First-principles data

GGA-PBEsol run on monoclinic HfN2Ti (C2) finished: a-axis lattice constant = 5.357 Å, unit-cell parameter b = 9.277 Å, cell parameter along the c axis = 5.351 Å
GGA-PBE run on scheelite-type MoO4Sr (I41/a) finished: a-axis lattice constant = 5.469 Å, cell parameter along the c axis = 12.20 Å [measured: a = 5.395, c = 12.026 Å (diffraction)]
GGA-PBEsol run on orthorhombic CoPtSi2 (Pmc21) finished: a-axis lattice constant = 3.366 Å, unit-cell parameter b = 5.892 Å, cell parameter along the c axis = 5.267 Å, mass per unit volume = 9.862 g cm⁻³, mean nearest-neighbour (NN) spacing = 2.290 Å, minimum distance between any two atoms = 2.257 Å
GGA-PBEsol run on trigonal CdMgSSe (P3m1), Ag replacing Cd, 1/9 substitution finished: a-axis lattice constant = 4.163 Å, cell parameter along the c axis = 6.722 Å, average bond length at the dopant site (4 nearest neighbors) = 2.524 Å, volume change per atom = -0.485 %